{"compound": "jeppeite (K2Ti6O13)", "space_group": "C2/m", "method": "vdW-DF2", "formation energy [eV/atom]": -3.26}
{"compound": "K4Nb6O17", "space_group": "Pna21", "method": "revPBE", "formation energy [eV/atom]": -2.46}
{"compound": "CdCl2-type NiCl2", "method": "RPBE", "remark": "it relaxed far from the starting structure", "formation energy [eV/atom]": -0.62, "observed": "formation enthalpy -305.33 kJ/mol (298.15 K)"}
{"compound": "Zn2P2S6", "space_group": "C2/m", "method": "revPBE+D3", "formation energy [eV/atom]": -0.46}
{"compound": "FeCr2O4", "space_group": "Fd-3m", "method": "LDA", "formation energy [eV/atom]": -1.84, "observed": "formation enthalpy -1446 kJ/mol, or -2.141 eV/atom (298 K)"}
{"compound": "rock-salt NaH", "method": "HSE06", "formation energy [eV/atom]": -0.23, "observed": "formation enthalpy -56.27 kJ/mol, or -0.2916 eV/atom (powder, 298.15 K, National Bureau of Standards evaluation of thermochemical measurements)"}
{"compound": "calcium ferrite-type SrIn2O4", "method": "SCAN", "formation energy [eV/atom]": -2.24}
{"compound": "KAg11V4O16", "space_group": "Pbca", "method": "HSE06+D3", "formation energy [eV/atom]": -1.17}